DFT results

LDA run on SnSe2 [No. 60] finished: volume = 25.4 Å³/atom; vs experiment: SnSe2 (P-3m1): volume 25.74 Å³/atom (diffraction)
LDA run on InTiHf3 [No. 44], +3% uniaxial strain along [100] finished: volume = 19.8 Å³/atom
HISS run on Pt5YTe [No. 123] finished: theoretical band gap = 0.00 eV
AM05 run on Ag5BrI4 [No. 139], -2% biaxial strain in the (110) plane finished: energy relative to the unstrained cell = 5.772 meV/atom, mean in-plane stress, positive in tension = -1.842 GPa
MVS run on TlSnBr3 [R-3] finished: hole mass (harmonic mean over directions) = 0.711 m_e
PBEsol run on CuPtSc [No. 63] finished: lowest optical phonon at the zone centre (negative if imaginary) = 84.53 cm⁻¹, electron-phonon coupling constant λ = 0.290, electrons' mean free path at 300 K = 7.297 nm
LDA run on In3Mg [No. 69] finished: volume = 23.0 Å³/atom
LAK run on Al5InN6 [No. 156] finished: theoretical band gap = 2.15 eV
vdW-DF-C09 run on AuLaOSe [No. 129] finished: mean electron effective mass = 0.18 m_e
r²SCAN run on Au5RhCr2 [No. 139] finished: density = 15.13 g/cm³, mean distance to the nearest neighbour = 2.847 Å, lattice constant a = 5.694 Å, lattice constant c = 8.065 Å, mean distance from the Rh site to its 12 nearest neighbours = 2.849 Å
rVV10 run on Hf2SiPTe2 [P-4m2] finished: lowest optical phonon at the zone centre (negative if imaginary) = 56.45 cm⁻¹
PBEsol run on Rb3CsH4Se4 [No. 1] finished: density = 3.352 g/cm³, mean distance to the nearest neighbour = 2.031 Å, lattice constant a = 7.139 Å, lattice constant b = 7.141 Å, lattice constant c = 7.624 Å, mean distance from Cs to its 10 nearest neighbours = 3.483 Å
r²SCAN run on Li6PO5I [F-43m] finished: lowest optical phonon at the zone centre (negative if imaginary) = 126.9 cm⁻¹, mean electronic relative permittivity = 2.951, long-wavelength refractive index (mean over directions) = 1.718, birefringence (extraordinary less ordinary index) = 0.000
r²SCAN run on rock-salt InAs, +2% biaxial strain in the (001) plane finished: density = 6.645 g/cm³, mean distance to the nearest neighbour = 2.822 Å, shortest distance from As to its first shell of neighbours = 2.822 Å, longest distance from As to its first shell of neighbours = 2.898 Å, strain normal to the (001) plane = -0.694 %; vs experiment: unstrained InAs (sphalerite, F-43m): density 5.66 g/cm³
DD-RSH-CAM run on AlInZnS4 [No. 82] finished: theoretical band gap = 3.94 eV
SevenNet-0 (machine-learned potential) run on Ga2Au2Ba [No. 139] finished: bulk modulus = 59 GPa
PBEsol run on In5RhSc [No. 123] finished: density of states within about 0.2 eV of the Fermi level = 0.325 states/eV per atom, shear modulus (Hill average) = 34.60 GPa, Young's modulus (Hill average) = 91.31 GPa, elastic constant C11 = 138.2 GPa, elastic constant C12 = 48.03 GPa, elastic constant C13 = 63.17 GPa
HSE06 run on AgCuTlCsBr3Cl [No. 1] finished: highest zone-centre vibration of the computed cell = 361.0 cm⁻¹, energy of mixing from CsTlCu2Br3Cl and CsTlAg2Br3Cl in the P1 structure = -2.825 meV/atom
PET-OMat-S (machine-learned potential) run on W6GeSi2 [No. 189] (remark: without LO-TO splitting) finished: highest zone-center phonon frequency = 367 cm-1
PBEsol run on Cu3Au-type Pt3Mn, +1.6% biaxial strain in the (110) plane, other dimensions held finished: density of states within about 0.2 eV of the Fermi level = 0.832 states/eV per atom, mean Fermi velocity = 3.998 10⁵ m/s, spin polarisation near the Fermi level = 26.37 %, largest spin moment on one atom = 3.830 μB, energy relative to the unstrained cell = 12.71 meV/atom, mean in-plane stress, positive in tension = 8.278 GPa; vs experiment: unstrained Pt3Mn (Pm-3m): ordered moment 3.6 μB (for Mn)
HSE06+D3 run on YSeI [No. 59], -2% biaxial strain in the (001) plane (remark: without LO-TO splitting) finished: highest zone-center phonon frequency = 226 cm-1
PET-OMat-S (machine-learned potential) run on NbIrSi2 [Pmc21] finished: bulk modulus = 192 GPa
vdW-DF3-opt2 run on HgCd3Te4 [No. 160] (remark: doubtful: it includes the strain energy of another functional's geometry) finished: formation energy = -0.30 eV/atom
PBEsol run on Ba4FeCoO6 [C2/m] finished: bulk modulus = 98 GPa
PBEsol run on ZnO, +1.6% biaxial strain in the (11-20) plane, other dimensions held finished: lowest optical phonon at the zone centre (negative if imaginary) = 90.84 cm⁻¹
r²SCAN run on AuAgRh2Hf8 [No. 139], -3% biaxial strain in the (110) plane, other dimensions held finished: density of states within about 0.4 eV of the Fermi level = 0.527 states/eV per atom, energy relative to the unstrained cell = 37.56 meV/atom, mean in-plane stress, positive in tension = -10.90 GPa
r²SCAN run on Ir2CaBaGe6 [No. 38], at 3 GPa finished: longest distance from Ca to its first shell of neighbours = 3.497 Å, change in volume = -2.905 %
WC run on Pd3Cu2Ge [Cmmm], -3% uniaxial strain along [010] finished: theoretical band gap = 0.00 eV
HSE06 run on RuCoSrGe2 [No. 119] finished: elastic constant C33 = 93.44 GPa, elastic constant C44 = 58.61 GPa, Poisson's ratio (Hill average) = 0.189, longitudinal speed of sound in a polycrystal = 4.790 km/s, transverse speed of sound in a polycrystal = 2.967 km/s, elastic Debye temperature = 369.3 K
r²SCANh run on LaRbS2 [No. 160] finished: theoretical smallest direct gap = 3.932 eV
TASK run on Ti2Pt2AlSb [I-42d] finished: theoretical smallest direct gap = 1.081 eV
PET-OMAD-S (machine-learned potential) run on Ag2CuSbTe4 [I-42m], +1% uniaxial strain along [100] (remark: without LO-TO splitting) finished: highest zone-center phonon frequency = 176 cm-1